Computed values

Formula	Space group	Case	Theory	Remark	Highest zone-center phonon [cm⁻¹]	experiment
tetragonal Ba2ZrPbO6	P4/mmm, no. 123	-	MACE-MPA-0 (machine-learned potential)	without LO-TO splitting	634	-
Cd3Hg2S3Se2	R3m	-0.5% biaxial strain in the (0001) plane	Stillinger-Weber (force field)	without LO-TO splitting	370	-
cubic Ag2O	Pn-3m, no. 224	+1.2% shear deformation between [001] and [110]	MACE-MPA-0+D3(BJ) (machine-learned potential)	without LO-TO splitting	520	unstrained Ag2O (Pn-3m): highest zone-centre phonon 540 cm⁻¹ (powder, 300 K, far-infrared absorption)
Ti3AlN4	P3m1	-	PET-OMAD-S (machine-learned potential)	without LO-TO splitting	667	-
GeSi3O8	Immm	at 4 GPa	MACE-MPA-0 (machine-learned potential)	without LO-TO splitting	914	-
tetragonal FePtNi2	P4mm, no. 99	-	EAM (force field)	without LO-TO splitting	296	-
InSe	-	sheet, +2% biaxial strain in its plane	PBEsol+D3(BJ)	without LO-TO splitting	227	-
wurtzite CdO	-	+2% (0001) biaxial strain, out-of-plane dimension fixed	DFT (PBEsol)	without LO-TO splitting	408	unstrained CdO (rocksalt, Fm-3m): highest zone-centre phonon 262 cm⁻¹ (infrared measurements)
cubic FeMn	Pm-3m, no. 221	-	DFT (PBE)	without LO-TO splitting	263	-
monoclinic B4As3Sb	Cm, no. 8	-3% (001) biaxial strain, out-of-plane dimension fixed	DFT (PBEsol)	without LO-TO splitting	755	-
rhombohedral CdZnSeTe	R3m, no. 160	-	DFT-LDA	without LO-TO splitting	218	-
AgBiAsI	R3m	-	DFT-LDA	without LO-TO splitting	181	-
rock-salt YN	Fm-3m	-	PET-OMat-S (machine-learned potential)	without LO-TO splitting	168	-
Ge5Si9	Cm	-	PET-MAD-S 1.6 (machine-learned potential)	without LO-TO splitting	491	-
rhombohedral In2S3	R-3, no. 148	-	DFT (PBE)	without LO-TO splitting	306	In2S3 (beta, I41/amd): highest zone-centre phonon 368 cm⁻¹ (300 K, Raman)
tetragonal CsReO4	I4_1/amd, no. 141	-	DFT (PBE)	without LO-TO splitting	959	-
rhombohedral AgBiSbI	R3m, no. 160	-	r2SCAN+D4	without LO-TO splitting	158	-
trigonal CaZn2P2	P-3m1, no. 164	(11-20) in-plane biaxial strain of -1.5%	DFT (PBEsol)	without LO-TO splitting	309	-
tetragonal SrHfO3	P4/mbm, no. 127	(110) in-plane biaxial strain of -4.5%	PET-OMAD-S (machine-learned potential)	without LO-TO splitting	864	-
TiGeO4	Cmmm	-	DFT (PBEsol)	without LO-TO splitting	790	-
orthorhombic GeSiO4	Cmmm, no. 65	under uniaxial strain of +2% in the [001] direction, other dimensions fixed	rigid-ion Morse (force field)	without LO-TO splitting	978	-
cubic In3GaP4	P-43m, no. 215	ε_[110] = -2%, uniaxial	DFT (PBE)	without LO-TO splitting	322	-
cubic Li2CuBi	Fm-3m, no. 225	under 12 GPa	PET-MAD-S 1.6 (machine-learned potential)	without LO-TO splitting	425	-
CsCdBr3	P63/mmc	-	DFT (PBEsol)	without LO-TO splitting	182	-